First-principles data

Formula	Space group	Case	Functional	Remark	Result	measured
ScAs	F-43m	-	MACE-MPA-0 (machine-learned potential)	-	formation energy -0.89 eV per atom	ScAs (NaCl structure, Fm-3m): formation enthalpy = -65.2 kcal/mol, or -1.41 eV/atom
antiperovskite GaMn3C	#221	-	PBE	-	volume 11.1 Å³ per atom	volume = 11.83 Å³/atom (diffraction)
fcc niobium	-	-	WC	-	mean Fermi velocity 4.945 10⁵ m/s	-
hexagonal Mg2RbCsCl6	#187	ε_biax = -1% in the (0001) plane	PBE	-	volume 28.6 Å³ per atom	-
cubic NaH (sodium hydride)	#225	ε_biax = +1% in the (001) plane	HSE06	-	calculated band gap 4.78 eV	-
hexagonal Mn5Cr3Zr4	#194	-	PBE	-	largest spin moment on one atom 1.490 μB	-
hexagonal KAs4O6I	#191	-	GW (G₀W₀@PBE)	-	calculated band gap 4.18 eV	-
tetragonal RuHfSn2O6	#123	at 16 GPa	PBEsol	-	lattice constant a 3.902 Å; lattice constant c 7.835 Å; density 8.532 g/cm³; mean distance to the nearest neighbour 2.095 Å; shortest distance from Ru to its first shell of neighbours 1.912 Å; longest distance from Ru to its first shell of neighbours 1.951 Å	-
rhombohedral ZnSnO3 (zinc metastannate)	#160	ε_biax = -1.2% in the (0001) plane	LDA	-	volume 11.3 Å³ per atom	-
trigonal ordered Ga0.5Al0.5Sb	#156	-	HSE06@PBE	-	calculated smallest direct gap 0.930 eV	-
LaZnPO	P4/nmm	+1% biaxial strain in the (100) plane	PBE	-	volume 18.6 Å³ per atom	-
Ga3AlAs4	P-4m2	-	PBEsol	-	volume 22.7 Å³ per atom	-
monoclinic ordered Ge0.5Si0.5O2	#4	at 4 GPa	r2SCAN	doubtful	hole mass (harmonic mean over directions) 3.107 m_e	-
trigonal NiCoRuSi6	#156	-	PET-OMat-S (machine-learned potential)	-	shear modulus (Hill average) 39.75 GPa; Young's modulus (Hill average) 109.7 GPa; elastic constant C11 194.2 GPa; elastic constant C12 116.9 GPa; elastic constant C13 130.9 GPa; elastic constant C33 221.7 GPa	-
orthorhombic ordered InP0.25Sb0.75	#25	[001] axis strained by +3.6%, remaining dimensions unchanged	PBEsol	-	energy relative to the unstrained cell 8.362 meV/atom; uniaxial stress, positive in tension 2.287 GPa	-
tetragonal AlSc2N3	#139	uniaxially strained by +2% along [110]	PBE	-	calculated smallest direct gap 0.430 eV	-
double perovskite BYNO	-	uniaxially strained by +1.5% along [111]	PW91	doubtful	mean electron effective mass 0.68 electron masses	-
Pt2Mo-type VNi2	Immm	-0.5% biaxial strain in the (100) plane	PBEsol	-	mean Fermi velocity 3.454 10⁵ m/s; energy relative to the unstrained cell 0.817 meV/atom; mean in-plane stress, positive in tension -2.121 GPa	-
rhombohedral AlGaPAs	#160	ε_biax = +1% in the (11-20) plane	PET-OMAD-S (machine-learned potential)	-	energy relative to the unstrained cell 2.062 meV/atom; mean in-plane stress, positive in tension 1.495 GPa	-
wurtzite indium arsenide	-	uniaxially strained by +1% along [1-100]	GFN1-xTB (tight binding)	-	lowest optical phonon at the zone centre (negative if imaginary) 14.54 cm⁻¹	-
Cs2BaSnBr2Cl4	I4/mmm	-	r2SCAN	-	formation energy -2.02 eV per atom	-
trigonal NbSi5C6	#156	in the unit cell of GeSi5C6	PBEsol	-	density of states within about 0.4 eV of the Fermi level 0.194 states/eV per atom	-
tetragonal Zr2Sr3O7	#139	-	PBEsol	-	formation energy -3.24 eV per atom	-
AsSbSeTe2	-	sheet	HSE03	-	ionization potential 5.18 eV	-
MoSSe	-	2D form, under an in-plane biaxial strain of +1%	PBEsol	doubtful	ionization potential 5.32 eV	-
In2Ga3AlN6	P3m1	-	PBE+D3	-	mean electron effective mass 0.10 electron masses	-
tetragonal NiPt2Fe	#123	-	MACE-MPA-0 (machine-learned potential)	-	volume 13.8 Å³ per atom	-
rhombohedral ordered In0.5Sc0.5N	#160	-	LDA	without LO-TO splitting	highest zone-center phonon frequency 605 cm⁻¹	-
monoclinic Cu7AgO4	#12	ε_biax = +1.5% in the (001) plane	PBE	-	volume 13.9 Å³ per atom	-
hexagonal MoN (molybdenum mononitride)	#194	+3.6% [1-100]/[0001] shear strain	PBE	-	mean distance to the nearest neighbour 2.135 Å; shortest distance from Mo to its first shell of neighbours 2.112 Å; longest distance from Mo to its first shell of neighbours 2.256 Å	-
KCoO2	I-4	+1.5% biaxial strain in the (001) plane	PBE	doubtful	longest distance from K to its first shell of neighbours 2.816 Å	-
HfTiSi2	Pmmn	-	MACE-MPA-0 (machine-learned potential)	-	volume 16.2 Å³ per atom	-